Calculations on CdHgSSe in No. 156 with Stillinger-Weber (force field) yield a bulk modulus of 59 GPa.

With PET-OMAD-S (machine-learned potential), we obtain for zhangpeishanite (BaClF) (at a pressure of 1.5 GPa) a bulk modulus of 53 GPa. When BaClF (P4/nmm) at ambient pressure is measured, the bulk modulus is 44 GPa (single crystal, 298 K, ultrasonic pulse echo and Brillouin scattering).

With DFT-PBEsol, we obtain for elpasolite cesium silver bismuth chloride a bulk modulus of 30 GPa.

Calculations on TiRu2 in Cmmm with DFT-PBEsol yield a bulk modulus of 246 GPa.